Formula & Space group & System & Functional & Remark & Result & experimental value \\
\hline
Heusler Co$_2$FeGe & - & under biaxial strain of -3% in the (110) plane & DFT (r2SCAN) & - & mass per unit volume 9.181 g/cc; mean distance to the closest neighbouring atom 2.395 Å; minimum distance from Fe to its nearest neighbors 2.396 Å; d$_{max}$ from Fe to its first coordination shell 2.480 Å; strain perpendicular to the (110) plane 2.153 % & - \\
PdTa$_7$ & Pm$\bar{3}$ & - & DFT (r2SCAN) & - & mass per unit volume 15.96 g/cc; mean distance to the closest neighbouring atom 2.690 Å; a-axis length 5.228 Å; average distance from the Pd site to its 12 nearest neighbors 2.923 Å & - \\
PbGd2NiO5 & Immm & - & hybrid DFT (HSE06) & - & net magnetization 1.78 μ_B/atom & - \\
ZnCaPbS$_3$ & Cmcm & - & HSE12s & - & calculated lowest direct band-gap energy E$_{dir}$ 2.918 eV & - \\
C$_6$H$_2$F$_4$O$_2$ & P2$_1$/c & - & r²SCAN+D3(BJ) & - & m$_e$* 0.62 m_e & - \\
lithium hexafluorostannate & R3 & - & DFT (r2SCAN) & - & calculated lowest direct band-gap energy E$_{dir}$ 6.457 eV & - \\
Cu$_2$SiSe$_3$ & Cm & Cm-ordered, unlike-pair fraction 50% & rSCAN & - & calculated bandgap 0.00 eV & - \\
ordered PtNiGe$_{0.5}$Si$_{0.5}$ & P4mm & - & DFT (r2SCAN) & - & lowest optical phonon frequency at Γ (imaginary shown as negative) 86.00 cm-1 & - \\
cubic titanium hydride & - & - & DFT (LDA) & doubtful: the cells may differ in a second way, such as a distortion that only some of them made, so their differences needn't come from the stated change; without LO-TO splitting & highest-frequency Γ mode without LO–TO splitting 1344 cm-1 & - \\
Ga7As4Sb3 & R3 & on the lattice of In7As4Sb3 & SevenNet-l3i5 (machine-learned potential) & - & bulk elastic modulus 19 GPa & - \\
Li$_2$MgSiS$_4$ & I$\bar{4}$2m & - & DFT (r2SCAN) & - & elastic constant C$_{13}$ 34.36 GPa; elastic constant C$_{33}$ 56.32 GPa; elastic constant C$_{44}$ 25.69 GPa; Hill-averaged Poisson ratio 0.302; longitudinal wave speed c$_L$ in a polycrystal 6.105 km/s; transverse acoustic velocity v$_T$ in polycrystalline form 3.253 km/s & - \\
H-phase Ti$_2$SC & - & - & DFT (r2SCAN) & - & mass per unit volume 4.646 g/cc; mean distance to the closest neighbouring atom 2.247 Å; a-axis length 3.205 Å; unit-cell edge length c 11.24 Å; average distance from the Ti site to its 3 nearest neighbors 2.160 Å & density = 4.62 g/cm³ (211 MAX phase), a = 3.204, c = 11.211 Å (hexagonal 211 MAX phase, ceramic) \\
W$_4$Ta & I4/m & - & hybrid DFT (HSE06) & - & electronic DOS in a window of about ±0.2 eV centered on the Fermi energy 0.295 states/eV per atom; G$_{Hill}$ 140.6 GPa; E$_{Hill}$ 365.4 GPa; elastic constant C$_{11}$ 496.4 GPa; elastic constant C$_{12}$ 221.0 GPa; elastic constant C$_{13}$ 194.2 GPa & Ta0.2W0.8 (alloy, Im-3m): Young's modulus = 321 GPa (polycrystal, powder metallurgy, read from smoothed curve) \\
Zn$_2$Pb$_4$MgTe$_7$ & Imm2 & - & MACE-MPA-0 (machine-learned potential) & - & ΔH$_f$ -0.36 eV atom⁻¹ & - \\
orthorhombic tungsten monoboride & - & under biaxial strain of +1.2% in the (001) plane & HSE03 & - & atomic volume 10.4 Å3/atom & unstrained WB (I41/amd): volume = 10.27 Å³/atom (diffraction) \\
BiSc$_3$Te$_5$Se & P2$_1$/m & - & GLLB-SC & - & m$_e$* 0.65 m_e & - \\
SnCa$_2$Ba & Cmcm & - & AM05 & - & bulk elastic modulus 25 GPa & - \\
SnCdAg$_2$Se$_3$Te & Cm & - & hybrid DFT (HSE06) & - & atomic volume 29.6 Å3/atom & - \\
InPdPt$_2$Mg$_4$ & R$\bar{3}$m & - & HISS & - & calculated bandgap 0.00 eV & - \\
double perovskite Ba2CdWO6 & Fm-3m & - & vdW-DF3-opt2 & - & calculated bandgap 3.03 eV & - \\
manganese disulfide & P6$_3$mc & moments alternating up-down-up-down & r²SCAN+rVV10 & - & largest atomic spin magnetic moment 3.163 μ_B; energy relative to the solution from a ferromagnetic initial guess 2.209 meV per Mn atom & MnS2 (Pa-3): ordered moment = 5 μB (for Mn, 4.2 K) \\
CrCaF$_6$ & R$\bar{3}$ & - & HISS & doubtful: it relaxed to a cell whose proportions differ from the given one's by over 8% & calculated bandgap 4.57 eV & - \\
Zr$_5$RuN$_5$ & C2/m & - & DFT (r2SCAN) & - & atomic volume 12.8 Å3/atom & - \\
B19 AuTi & Pmma & under 7.5 GPa & DFT (r2SCAN) & doubtful & net magnetization 0.54 μ_B/atom & - \\